| Formula | Space group | System | Functional | Remark | Result | observed |
|---|---|---|---|---|---|---|
| Hg4SeTe3 | No. 166 | - | PBEsol | - | calculated electronic band gap 0.00 eV | - |
| Ge3Si3N8 | C2 | -3% biaxial strain in the (001) plane | MACE-MPA-0 (machine-learned potential) | - | atomic volume 10.3 Å³ per atom | - |
| Ge3C | P63mc | +1.5% biaxial strain in the (0001) plane | PBE | - | (0001) out-of-plane strain -0.554 % | - |
| MnZnSSe | Cm | - | PBEsol | doubtful | direction-averaged hole mass m_h (harmonic mean) 0.525 m_e | - |
| PdNi3Al4 | No. 123 | - | SevenNet-0 (machine-learned potential) | - | formation enthalpy -0.74 eV/atom | - |
| KLaHf2O6 | No. 121 | - | PBEsol | without LO-TO splitting | ω_max(Γ) 798 cm-1 | - |
| Au | Fm-3m | - | PBEsol | - | atomic volume 17.2 Å³ per atom | volume 16.96 Å³/atom (diffraction) |
| zinc-blende silicon carbide | - | ε_biax = +1.5% in the (110) plane | HSE06@PBE | - | calculated minimum direct energy gap 5.512 eV | unstrained SiC (3C, F-43m): smallest direct gap 6.0 eV (298 K) |